Simulation summary

YNiZn11 [No. 2], neutral Ni antisite on the Zn site (NiZn) (next to 10 Zn), 26-atom supercell, referenced to the pure elements; SevenNet-l3i5 (machine-learned potential); defect formation enthalpy ΔHf: -0.71 eV
Sc2Ni2In [P4/mbm], (100) surface, 10.6 Å film; DFT (PBEsol); workfunction: 3.35 eV
MgGeAs2 [No. 122], P atom occupying a Ge lattice site (PGe), 1/8 substitution; MACE-MPA-0 (machine-learned potential); ΔE_sub: 0.74 eV
Tl2Hg3Se4 [C2/c], S substituting for Se (site 1 of 2), 1 in 16; DFT (PBEsol); calculated widest band gap in the vicinity of the Fermi level: 0.887 eV; calculated ε(lowest unoccupied) − ε(highest occupied): 0.887 eV [experimental value: undoped Tl2Hg3Se4 (C2/c): optical gap = 1.57 eV (at an unstated temperature)]